Simulation summary

r²SCAN predicts that CsK2Yb(PO4)2 (P-3m1, No. 164) has a volume of 16 Å³/atom. Measurements on it find a volume of 15.63 Å³/atom (293 K, diffraction).

r²SCAN gives SrRh2As2 (P21/c) a volume of 20 Å³/atom.

r²SCAN predicts that Sc5As4S (Immm) has a volume of 20 Å³/atom.

r²SCAN predicts that MoNiP8 (P-31c, No. 163) has a volume of 15 Å³/atom. Experimentally, MoNiP8 (P-31c) has a volume of 14.63 Å³/atom (diffraction).

r²SCAN gives Zn2AlCr3Se8 (R-3m, No. 166) a volume of 21 Å³/atom.

r²SCAN gives cadmium orthosilicate (Fddd, No. 70) a volume of 13 Å³/atom.

r²SCAN gives PbFCl-type calcium hydride chloride a volume of 17 Å³/atom. As measured, it has a volume of 16.96 Å³/atom (diffraction).

r2SCAN+rVV10 predicts that GeTeSe (Immm) has a volume of 30 Å³/atom.